{"compound": "Zr2Al3", "space_group": "Fdd2", "method": "r2SCAN", "mean atomic volume [Å3/atom]": 18.6}
{"compound": "Ga3LiCa", "space_group": "I-4m2", "method": "OFR2", "theoretical energy band gap [eV]": 0.00}
{"compound": "TaZn2N3", "space_group": "Cmc21", "method": "HSE06", "theoretical energy band gap [eV]": 3.47, "experimental value": "TaZn2N3 (alloy, P63mc): band gap = 2.4 eV (film, UV-Vis absorption)"}
{"compound": "CuSrBaO3", "space_group": "Pmmn", "system": "2:2 superlattice", "method": "HSE06", "density of electronic states g(E) within roughly 0.4 eV on either side of the Fermi level [states/eV per atom]": 0.106, "spin polarization around the Fermi energy [%]": 25.58}